{"compound": "SSeSn", "space_group": "P3m1, No. 156", "method": "optB86b-vdW", "calculated smallest direct gap [eV]": 0.692}
{"compound": "FeIr", "space_group": "R-3m, No. 166", "system": "-1.5% (0001) biaxial strain", "method": "PBE", "net magnetic moment [μB per atom]": 0.00}
{"compound": "RuSi", "space_group": "Fm-3m, No. 225", "method": "PBEsol", "remark": "doubtful", "density of states within about 0.2 eV of the Fermi level [states/eV per atom]": 0.335}
{"compound": "Cu4GeHgZr4", "space_group": "Cmmm, No. 65", "system": "+1% (010) biaxial strain", "method": "SevenNet-0 (machine-learned potential)", "volume [Å³ per atom]": 17.5}
{"compound": "AsCsF6", "space_group": "R-3, No. 148", "system": "keeping the CsSbF6 lattice", "method": "LDA", "mean distance to the nearest neighbour [Å]": 1.912, "mean distance from the As site to its 6 nearest neighbours [Å]": 1.752}
{"compound": "BInSb2", "space_group": "P3m1, No. 156", "system": "under an applied pressure of 3 GPa", "method": "PBEsol", "volume [Å³ per atom]": 24.0}
{"compound": "LaO4Ta", "space_group": "P2/c, No. 13", "system": "under uniaxial strain of -1% in the [001] direction", "method": "WC", "hole mass (harmonic mean over directions) [m_e]": 1.814, "energy relative to the unstrained cell [meV/atom]": 0.791, "uniaxial stress, positive in tension [GPa]": -1.836}
{"compound": "Cd2Cl3Ge2N3", "space_group": "R3, No. 146", "method": "PBEsol", "formation energy [eV per atom]": -0.25}
{"compound": "C2SiW", "space_group": "P3m1, No. 156", "method": "r2SCAN", "density of states within about 0.2 eV of the Fermi level [states/eV per atom]": 0.367}
{"compound": "ordered W0.6Mo0.4", "space_group": "Fmmm, No. 69", "method": "PBE", "volume [Å³ per atom]": 16.0}
{"compound": "ClNZn2", "space_group": "R3m, No. 160", "system": "-2% (0001) biaxial strain", "method": "PBE+D3(BJ)", "energy relative to the unstrained cell [meV/atom]": 9.014, "mean in-plane stress, positive in tension [GPa]": -4.361}
{"compound": "ordered In0.25Al0.75Sb", "space_group": "Amm2, No. 38", "method": "PBE+D3(BJ)", "calculated band gap [eV]": 0.68}
{"compound": "H2MnO2", "system": "nanosheet, +2% in-plane biaxial strain", "method": "r2SCAN", "lowest optical phonon at the zone centre (negative if imaginary) [cm⁻¹]": 209.1}
{"compound": "AlBN2", "space_group": "Pmm2, No. 25", "method": "LDA", "calculated smallest direct gap [eV]": 2.882}
{"compound": "Mg3SSe2", "space_group": "P3m1", "system": "-1% uniaxial strain along [11-20]", "method": "PBE", "remark": "without LO-TO splitting", "highest zone-center phonon frequency [cm⁻¹]": 351}
{"compound": "CaH2", "space_group": "Fm-3m, No. 225", "system": "under an applied pressure of 4.5 GPa", "method": "PBEsol", "volume [Å³ per atom]": 11.9, "lab value": "CaH2 (Pnma) at ambient pressure: volume = 12.23 Å³/atom (293 K, diffraction)"}
{"compound": "ordered Hf0.75Zr0.25O2", "space_group": "I-42m, No. 121", "system": "+1.5% (100) biaxial strain", "method": "PET-MAD-S 1.6 (machine-learned potential)", "energy relative to the unstrained cell [meV/atom]": 6.383, "mean in-plane stress, positive in tension [GPa]": 5.775}
{"compound": "CoF7Li4", "space_group": "F-43m, No. 216", "system": "+0.75% (001) biaxial strain", "method": "PBE", "remark": "doubtful", "largest spin moment on one atom [μB]": 3.126}
{"compound": "AlCuNbNi", "space_group": "P4mm, No. 99", "method": "LAK", "density of states within about 0.2 eV of the Fermi level [states/eV per atom]": 0.740, "mean Fermi velocity [10⁵ m/s]": 4.488}
{"compound": "AsBIn2P2", "space_group": "P3m1, No. 156", "method": "LAK", "formation energy [eV per atom]": 0.02}
{"compound": "Pb2HfTiO6", "space_group": "P4/mmm", "method": "HSEsol", "calculated smallest direct gap [eV]": 2.767}
{"compound": "Zr3RhCo2Tl3", "space_group": "P-62c", "method": "PBE", "largest spin moment on one atom [μB]": 0.000}
{"compound": "Pb2SSe", "space_group": "R-3m", "method": "optB88-vdW", "calculated band gap [eV]": 0.50, "lab value": "PbS0.5Se0.5 (alloy, Fm-3m): band gap = 0.33 eV (300 K)"}
{"compound": "ordered W0.5Mo0.5O3", "space_group": "Amm2, No. 38", "system": "under uniaxial strain of +3% in the [010] direction", "method": "PBE", "lowest optical phonon at the zone centre (negative if imaginary) [cm⁻¹]": 85.78, "mean electronic relative permittivity": 5.406, "long-wavelength refractive index (mean over directions)": 2.325}